Computed values

With DFT-PBE, we obtain for PdNi$_{2}$ (P6$_{3}$/mmc) a net magnetic moment of 0.57 μB per atom.
Calculations on PbTi2ZrO6 (P4/mmm) with DFT-PBE yield a net magnetic moment of 0.11 μB per atom.
Calculations on KFeGe$_{3}$O$_{8}$ (P-1) with PBE+U yield a net magnetic moment of 0.00 μB per atom.
Calculations on Y$_{2}$MnCoO$_{6}$ (P-6m2) (+2% equibiaxial strain in (11-20)) with DFT-PBE (remark: not the ground state) yield a net magnetic moment of 0.57 μB per atom.
With DFT-PBE, we obtain for Mg$_{3}$Cr$_{6}$Pt$_{5}$Cd (R3m) a net magnetic moment of 0.03 μB per atom.
Calculations on FeNiH$_{4}$ (Cmmm) with DFT-r2SCAN yield a net magnetic moment of 0.46 μB per atom.
Calculations on Sr₂HfRuO₆ (I4/m, #87) (+1% biaxial strain in the (100) plane) with DFT-PBE yield a net magnetic moment of 0.20 μB per atom.
With AM05, we obtain for Fe$_{4}$CoNi$_{5}$ (P4/mmm) (lattice fixed to that of Fe$_{4}$CoPt$_{5}$) a net magnetic moment of 1.67 μB per atom.
Calculations on Cd2MnTe3 (Cm) (+3% uniaxial strain along [010]) with DFT (LDA) yield a net magnetic moment of 0.00 μB per atom.
With WC, we obtain for Cu2Sb-type MnAlGe (P4/nmm) (-3% uniaxial strain along [001]) a net magnetic moment of 0.54 μB per atom. Experiment gives MnAlGe (P4/nmm) a net moment of 0.567 μB/atom (extrapolated to 0 K, by magnetisation measurements, on a single crystal).
With DFT (LDA), we obtain for Cu$_{2}$Mn$_{2}$AsSb (P4mm) (-2.4% axial strain in the [001] direction) (remark: not the ground state) a net magnetic moment of 1.27 μB per atom.
With DFT-PBE, we obtain for RuFeAl$_{2}$ (P4/mmm) (under 2 GPa) (remark: doubtful) a net magnetic moment of 0.22 μB per atom.
Calculations on iron(II) selenide (P6$_{3}$/mmc) with DFT-PBE yield a net magnetic moment of 1.04 μB per atom.
With DFT-PBE, we obtain for Fe$_{3}$CoB$_{4}$ (Pm) (+3% strain along [010], no Poisson relaxation) a net magnetic moment of 0.43 μB per atom.
Calculations on CoCu (P-6m2) with DFT-r2SCAN yield a net magnetic moment of 0.89 μB per atom.
Calculations on NbMnFe$_{4}$ (P-6m2) (+2% equibiaxial strain in (0001)) with DFT-PBE yield a net magnetic moment of 1.74 μB per atom.